{"formula": "tetragonal U2VO7(PO4)", "sg": "I-4m2", "xc": "r2SCAN", "formation energy [eV per atom]": -2.8}
{"formula": "orthorhombic sodium lanthanum gold oxide (NaLa2AuO4)", "sg": "C222", "xc": "r2SCAN", "formation energy [eV per atom]": -2.5}
{"formula": "KLiBe2Cl6", "sg": "C2/c", "case": "no spin", "xc": "PBE", "formation energy [eV per atom]": -1.6}
{"formula": "monoclinic cesium cadmium chloride (Cs2CdCl4)", "sg": "C2/m", "observed": "Cs2CdCl4 (I4/mmm): formation enthalpy = -1326 kJ/mol (powder, 298.1 K, solution calorimetry)", "xc": "PBE", "formation energy [eV per atom]": -1.7}
{"formula": "rhombohedral calcium magnesium oxide (CaMgO2)", "sg": "R-3m", "xc": "r2SCAN", "formation energy [eV per atom]": -3.0}
{"formula": "cubic GaP", "observed": "formation enthalpy = -103.8 kJ/mol, or -0.5379 eV/atom (from red phosphorus)", "xc": "r2SCAN", "formation energy [eV per atom]": -0.5}
{"formula": "orthorhombic CrAs3O6", "sg": "Ima2", "xc": "r2SCAN+U", "formation energy [eV per atom]": -1.6}
{"formula": "monoclinic PaOF3", "sg": "C2/m", "xc": "r2SCAN+rVV10", "formation energy [eV per atom]": -4.0}
{"formula": "Y2Se3", "sg": "Pnma", "case": "no spin", "xc": "r2SCAN", "formation energy [eV per atom]": -2.2}
{"formula": "Hf4HgF2", "sg": "P-3m1", "xc": "r2SCAN+rVV10", "formation energy [eV per atom]": -1.4}
{"formula": "LiGeBO4", "sg": "I-4", "xc": "HSE06", "formation energy [eV per atom]": -2.2}
{"formula": "hexagonal nickel gallium silicide (Ni6GaSi2)", "sg": "P-62m", "xc": "r2SCAN", "formation energy [eV per atom]": -0.4}
{"formula": "Pb2Bi2Te5", "sg": "P-3m1", "observed": "formation enthalpy = -225 kJ/mol", "xc": "r2SCAN+rVV10", "formation energy [eV per atom]": -0.3}
{"formula": "monoclinic Ti3Te2S2Cl4", "sg": "P2/m", "xc": "HSEsol", "formation energy [eV per atom]": -1.4}
{"formula": "OH2I2Cl", "sg": "C2/m", "case": "no spin", "xc": "r2SCAN+D4", "formation energy [eV per atom]": -0.5}
{"formula": "NaNb3O6", "sg": "Immm", "xc": "r2SCAN", "formation energy [eV per atom]": -2.7}
{"formula": "YMn4Au3", "sg": "P4/mmm", "xc": "r2SCAN", "formation energy [eV per atom]": -0.4}
{"formula": "tetragonal vanadium molybdenum oxide (VMoO5)", "sg": "P4/nmm", "xc": "HSE06", "formation energy [eV per atom]": -2.2}
{"formula": "orthorhombic BiSn2Se2Br3", "sg": "Cmc21", "xc": "r2SCAN+rVV10", "formation energy [eV per atom]": -0.6}
{"formula": "hexagonal Ru-Os-Cu compound Ru2OsCu", "sg": "P-6m2", "xc": "r2SCAN", "formation energy [eV per atom]": 0.0}
{"formula": "cubic Cs2SeBr6", "sg": "Fm-3m", "xc": "r2SCAN+rVV10", "formation energy [eV per atom]": -1.1}
{"formula": "monoclinic Ba2SbCl", "sg": "P21/c", "xc": "r2SCAN+rVV10", "formation energy [eV per atom]": -2.0}
{"formula": "Rb2MnBr6", "sg": "Fm-3m", "xc": "r2SCAN", "formation energy [eV per atom]": -1.4}
{"formula": "cubic Y-Cu-Sn compound YCuSn", "sg": "F-43m", "xc": "PBE", "formation energy [eV per atom]": -0.6}
{"formula": "monoclinic Cr2AsP3", "sg": "C2/m", "xc": "r2SCAN", "formation energy [eV per atom]": -0.4}
{"formula": "tetragonal Ac-Pt-Bi compound Ac2Pt2Bi", "sg": "P4/mbm", "xc": "PBE", "formation energy [eV per atom]": -1.0}
{"formula": "hexagonal ThSeS", "sg": "P-62m", "xc": "r2SCAN+rVV10", "formation energy [eV per atom]": -2.2}
{"formula": "BaMg2Sb2", "sg": "I4/mmm", "xc": "r2SCAN+rVV10", "formation energy [eV per atom]": -0.9}
{"formula": "hexagonal ScBC", "sg": "P63/mmc", "xc": "rev-vdW-DF2", "formation energy [eV per atom]": -0.7}
{"formula": "monoclinic Pb2HgO2Cl2", "sg": "C2/m", "xc": "HSE06", "formation energy [eV per atom]": -1.0}
{"formula": "triclinic lithium magnesium tantalum oxide (Li3MgTaO5)", "sg": "P-1", "xc": "r2SCAN", "formation energy [eV per atom]": -2.8}
{"formula": "tetragonal ytterbium iridium hydride (YbIrH7)", "sg": "P-4", "xc": "r2SCAN+D4", "formation energy [eV per atom]": -0.4}